According to DFT-PBEsol, monoclinic Rb2Si2O5 (C2/c) has a volume per atom of 16.9 A^3/atom. At the DFT (r2SCAN) level, PtTiO4 (Cmmm) shows a volume per atom of 10.7 A^3/atom. At the DFT (r2SCAN) level, trigonal Re2TaTi (P3m1) shows a volume per atom of 16.3 A^3/atom. At the DFT (r2SCAN) level, trigonal K3Fe2ScSe6O18 (P-31m) shows a volume per atom of 18.4 A^3/atom. In the lab, Be4TeO7 (F-43m) shows a volume of 9.06 Å³/atom (diffraction). At the DFT (r2SCAN) level, Be4TeO7 (P63mc) shows a volume per atom of 9.1 A^3/atom. At the DFT (r2SCAN) level, orthorhombic SnBi2S4 (Pnma) shows a volume per atom of 26.1 A^3/atom. According to r²SCAN+rVV10, orthorhombic ZnCd2Se2S (Cmc21) has a volume per atom of 25.0 A^3/atom. According to DFT (r2SCAN), orthorhombic Sc3CO2 (Immm) has a volume per atom of 11.6 A^3/atom. According to DFT (r2SCAN), cubic MoNb3 (Fm-3m) has a volume per atom of 17.3 A^3/atom. At the DFT-PBEsol level, cubic RaPo (Pm-3m) shows a volume per atom of 41.4 A^3/atom. According to DFT (r2SCAN), triclinic Al2CuSi2As5 (P1) has a volume per atom of 21.4 A^3/atom. At the hybrid DFT (HSE06) level, orthorhombic Zn6Pd3O12B2 (Cmmm) shows a volume per atom of 12.2 A^3/atom. At the DFT (r2SCAN) level, hexagonal Al3Be4Y4Si (P-6m2) shows a volume per atom of 18.9 A^3/atom. At the DFT (r2SCAN) level, MgPd2PtAl2 (Pmc21) shows a volume per atom of 14.7 A^3/atom. At the DFT (r2SCAN) level, orthorhombic TaTiO3N (P212121) shows a volume per atom of 9.8 A^3/atom. At the r²SCAN+rVV10 level, cubic BiPtTh (F-43m) shows a volume per atom of 27.2 A^3/atom. At the r²SCAN+U level, tetragonal VGa2KO6 (I41/a) shows a volume per atom of 16.7 A^3/atom. At the DFT (r2SCAN) level, monoclinic TiLaSrN3 (C2/c) shows a volume per atom of 16.4 A^3/atom. At the r²SCAN+rVV10 level, rhombohedral NaC5AsO (R3m) shows a volume per atom of 18.3 A^3/atom. Measurements on SnNbS2 (P63/mmc) find a volume of 20.78 Å³/atom (diffraction). At the r²SCAN+rVV10 level, SnNbS2 (P63/mmc) shows a volume per atom of 20.8 A^3/atom. At the HSEsol level, triclinic Sn8LiRb4TeBr3Cl16 (P1) shows a volume per atom of 29.9 A^3/atom. At the DFT-PBEsol level, rhombohedral Sc4Ca6Li2O11 (R-3m) shows a volume per atom of 12.8 A^3/atom. According to r²SCANh, rhombohedral ordered Hg0.75Cd0.25Zr0.125Ti0.875O3 (R3) has a volume per atom of 11.6 A^3/atom. In the lab, KCuF3 (I4/mcm) shows a volume of 13.48 Å³/atom (diffraction). According to hybrid DFT (HSE06), a-type KCuF3 (I4/mcm) has a volume per atom of 13.8 A^3/atom.